First-principles data

compound & space group & case & functional & remark & result & measured \\
\hline
Ba2HgAs2 & Cmc21, orthorhombic & -2.4% biaxial strain in the (001) plane, other dimensions held & GW (G0W0@r²SCAN) & - & calculated smallest direct gap 0.602 eV & - \\
C12H10Cl2ZnN2O4 & P-1, triclinic & +3% uniaxial strain along [100] & HSE06+D3 & - & longest distance from O to its first shell of neighbours 1.235 Å; mean transverse strain -0.630 % & - \\
LaY2Co4Ga2 & C2/m & +1.5% uniaxial strain along [001] & r2SCAN meta-GGA & - & density of states within about 0.2 eV of the Fermi level 0.654 states/eV per atom; spin polarisation near the Fermi level -19.99 %; largest spin moment on one atom 1.531 μB & - \\
SO3 & P21/c & - & HSE06+D3(BJ) & - & onset of strong absorption (10 per μm) 8.485 eV; reflectance at 589 nm 5.786 %; refractive index at 589 nm 1.633; extinction coefficient at 589 nm 0.000; refractive index at 193 nm 1.801; extinction coefficient at 193 nm 0.000 & - \\
CaTcF6 & R-3 & -2% biaxial strain in the (0001) plane & r2SCAN meta-GGA & doubtful: the average over energy may be far from the value at the Fermi level itself, and can even change the other way & density of states within about 0.2 eV of the Fermi level 1.913 states/eV per atom & - \\
OsIn3 & P42/mnm, tetragonal & - & DFT (PBEsol) & - & elastic Debye temperature 287.1 K & - \\
ordered In0.5Ga0.5N & Pmc21, orthorhombic & - & PET-OMAD-S (machine-learned potential) & - & energy of formation -0.3 eV/atom & - \\
scheelite-type SrMoO4 & I41/a, tetragonal & at 4 GPa & GLLB-SC & doubtful & hole mass (harmonic mean over directions) 3.153 m_e & - \\
D019 Ni3In & - & - & HSE06 hybrid DFT & - & net moment 0.4 μB/atom & - \\
ordered TaW0.5Mo0.5Se4 & P-6m2, hexagonal & - & r²SCAN+D3(BJ) & - & lattice constant a 3.377 Å; lattice constant c 25.92 Å; density 8.261 g/cm³; mean distance to the nearest neighbour 2.560 Å & - \\
Na3VTe4 & R3m, rhombohedral & at 4.5 GPa & PBEsol+DMFT & - & largest lasting moment of a d shell in the paramagnet 0.187 μB; largest instantaneous moment of a d shell 1.879 μB; mass enhancement of the quasiparticles 1.175 & - \\
SrCO3 & R32 & - & DFT (PBEsol) & - & volume 14 Å³/atom & SrCO3 (Pnma): volume 12.84 Å³/atom (diffraction) \\